r²SCAN run on CoNi2Si6(100) surface (space group Immm), 7.6 Å film finished: surface energy per unit area = 1.58 J/m2
PW91 run on TiNbRu2(110) surface (space group P4/mmm), 6.5 Å film (remark: doubtful) finished: average DOS within approximately ±0.2 eV of the Fermi level = 0.775 states/eV per atom
PBE+D3(BJ) run on Ti2Cl3Br3 (space group R3) finished: a-axis lattice constant = 6.150 Å, c = 18.09 Å, ρ_calc = 3.715 g/cm^3, average nearest-neighbor distance = 2.475 Å, average layer spacing d_avg = 6.029 Å
PBE run on HfPd2 (space group I4/mmm) finished: average DOS within approximately ±0.2 eV of the Fermi level = 0.618 states/eV per atom
PBEsol run on Cs3VCr2F12 (space group Amm2) finished: formation energy = -2.80 eV/atom
HSE06 run on HfZrO4 (space group P21/m), (010) surface, 7.1 Å film finished: computed smallest valence-to-conduction band gap at the same k-point = 5.270 eV
PBE run on Zr10Al3Sb3 (space group P-62m), Zn substituting for Al, 1 in 6 finished: substitution energy E_sub = 0.60 eV
PBEsol run on Y3InN4 (space group Pm-3m) finished: V/N = 14.0 Å³/atom
PBEsol run on ThSiS (space group I4/mmm), Cl on the S site (Cl_{S}), 1 in 10 finished: substitution energy E_sub = 0.54 eV
PBEsol run on ordered Ti0.5Zr0.5(100) surface (space group Pmmn), 9.2 Å film finished: workfunction = 3.22 eV
PBE run on NiO (space group R-3m), neutral O monovacancy (V_{O}), 28-atom cell finished: cell spin magnetic moment = 0.000 μ_B, maximum site-projected spin moment = 1.325 μ_B
MACE-MPA-0 (machine-learned potential) run on TiGeAs2O (space group P2_1) (remark: doubtful: it relaxed to a cell whose proportions differ from the given one's by over 8%) finished: isotropic aggregate VS = 1.662 km s⁻¹, Debye temperature from elastic constants = 194.2 K
PBE run on Ba2TiSnO6 (space group Fm-3m) finished: a-axis lattice constant = 8.197 Å
r²SCAN run on BN (space group P-6m2), sheet, 1 layer finished: EA = 0.80 eV; vs measured: BN (cubic, F-43m): electron affinity = -0.3 eV
PBE run on ordered Ga0.25Al0.75As(11-20) surface (space group P-3m1), 3.7 Å film finished: workfunction = 5.36 eV
r²SCAN run on HfZrNbN3 (space group C2), Sc on the Zr site (Sc_{Zr}), 1 in 5 finished: average DOS within approximately ±0.4 eV of the Fermi level = 0.332 states/eV per atom
LDA run on rock-salt ZrN(110) surface (space group Fm-3m), 8.0 Å film finished: average DOS within approximately ±0.2 eV of the Fermi level = 0.522 states/eV per atom
PBEsol run on Sn3SiO8 (space group Cmmm) finished: a-axis lattice constant = 6.530 Å, b lattice parameter = 6.542 Å, c = 6.175 Å, ρ_calc = 6.449 g/cm^3, average nearest-neighbor distance = 1.909 Å, mean bond length at the Si site for 6-fold coordination = 1.827 Å
PBEsol run on LaFeSi (space group P4/nmm), (100) surface, 8.1 Å film (remark: doubtful) finished: average DOS within approximately ±0.2 eV of the Fermi level = 1.206 states/eV per atom
PBE run on TiWTaC3(11-20) surface (space group P3m1), 9.2 Å film finished: average DOS within approximately ±0.2 eV of the Fermi level = 0.373 states/eV per atom
PBEsol run on ordered Ca2Si0.5Ge0.5(101) surface (space group P4/mmm), 4.1 Å film finished: average nearest-neighbor distance = 3.073 Å, film thickness measured between the outermost atomic centers = 2.050 Å, minimum nearest-neighbour distance = 3.069 Å
PBEsol run on PdSe2 (space group Pa-3), Rh on the Pd site (Rh_{Pd}), 1 in 8 finished: substitution energy E_sub = -0.52 eV
PBEsol run on ordered Ga0.5Al0.5P(11-20) surface (space group P3m1), 5.8 Å film finished: surface energy per unit area = 0.90 J/m2
PBEsol run on Al3GaO6 (space group R3) finished: formation energy = -2.85 eV/atom
HSE06@PBE run on Al5GaN6(10-10) surface (space group P31m), 9.4 Å film finished: ionization energy = 6.77 eV
PBE run on BiBa3N (space group P63/mmc), Al substituting for Bi, 16.7% Al finished: cell spin magnetic moment = 2 μ_B, maximum site-projected spin moment = 0.138 μ_B
BLYP run on AgReO4 (space group I41/a), (001) surface, 11.6 Å film finished: EA = 4.94 eV
SevenNet-l3i5 (machine-learned potential) run on InCu3O2 (space group R-3m) finished: V/N = 15.5 Å³/atom
r²SCAN run on ordered Hf0.4Zr0.6N (space group C2/m), neutral N monovacancy (V_{N}) (next to 6 Hf), 30-atom cell, from the pure elements (remark: doubtful: it includes the strain energy of another functional's geometry) finished: E_form = 3.58 eV
LAK run on Ti2HfCN2 (space group Imm2), neutral Ti-on-Hf antisite defect (Ti_{Hf}), 30-atom cell finished: average DOS within approximately ±0.4 eV of the Fermi level = 0.342 states/eV per atom
MACE-MPA-0+D3(BJ) (machine-learned potential) run on NaO (space group P-62m) finished: V/N = 12.7 Å³/atom; vs measured: volume = 12.48 Å³/atom (diffraction)
PBE run on PtNiSi(100) surface (space group I-4m2), 5.8 Å film (remark: doubtful: it includes the strain energy of another functional's geometry) finished: surface energy per unit area = 1.47 J/m2